Computed values

Crystal, Symmetry, System, Theory, Remark, Result, measured
kesterite-type CZTS, -, -0.8% uniaxial deformation along [001], GGA-PBE, -, volume 20.4 Å³ per atom, "unstrained Cu2ZnSnS4 (I-4): volume 20.02 Å³/atom (293 K, diffraction)"
bismuth(III) oxide, Fdd2, -, GGA-PBE, -, density 8.333 g/cm³; lattice constant c 3.743 Å; mean distance from the Bi site to its 4 nearest neighbours 2.291 Å, "Bi2O3 (monoclinic, P21/c): density 9200 kg/m³"
yttrium orthoaluminate, Cm, -, MACE-MPA-0 (machine-learned potential), -, volume 12.9 Å³ per atom, YAlO3 (P63/mmc): volume 12.34 Å³/atom (diffraction)
CoNi2Cu3Sn2, Pm, "+3% uniaxial strain along [100], other dimensions held", GGA-PBEsol, -, calculated band gap 0.00 eV, -
CdCl2-type NiCl2, R-3m, +2% biaxial strain in the (0001) plane, rev-vdW-DF2, -, strain normal to the (0001) plane -1.344 %, -
silicon carbide, R-3m, -, GFN1-xTB (tight binding), -, calculated smallest direct gap 1.800 eV, "SiC (cubic, F-43m): smallest direct gap 6.0 eV (300 K)"
Al2PBi, P3m1, -, PET-OMat-S (machine-learned potential), -, volume 26.6 Å³ per atom, -
BiSbO4, Cmmm, -, r²SCAN, -, hole mass (harmonic mean over directions) 0.707 m_e, -
wurtzite gallium nitride, P63mc, +1% uniaxial deformation along [1-100], HSE06@PBE, -, calculated smallest direct gap 2.863 eV, "unstrained GaN (2H, P63mc): band gap 3.39 eV (direct)"
ScIn2BN4, C2/m, -, MACE-MPA-0 (machine-learned potential), -, volume 11.2 Å³ per atom, -
ScYN2, P4/mmm, -, GGA-PBEsol, -, volume 12.8 Å³ per atom, -
ordered Hf0.25Zr0.75O2, Amm2, "[001], [010] shear strain component = +1.8%", GGA-PBEsol, doubtful, hole mass (harmonic mean over directions) 1.716 m_e, -
δ-tungsten mononitride, -, "biaxial ε_∥ = -0.75%, (0001) plane", GGA-PBEsol, without LO-TO splitting, highest zone-center phonon 490 cm⁻¹, -
Hg2Zn4Se3Te3, P3m1, "[11-20], [0001] shear strain component = +4.5%", GGA-PBEsol, -, lowest optical phonon at the zone centre (negative if imaginary) 18.83 cm⁻¹, -
NbWV2S8, P-6m2, "collinear AFM, moments changing sign from one (0001) plane to the next", rSCAN, doubtful: it includes the strain energy of another functional's geometry, energy relative to the ferromagnetic start -0.15 meV per V atom, -
BiSbSe3, -, "isolated sheet, +1.2% in-plane biaxial strain", GGA-PBEsol, -, electron affinity 5.20 eV, -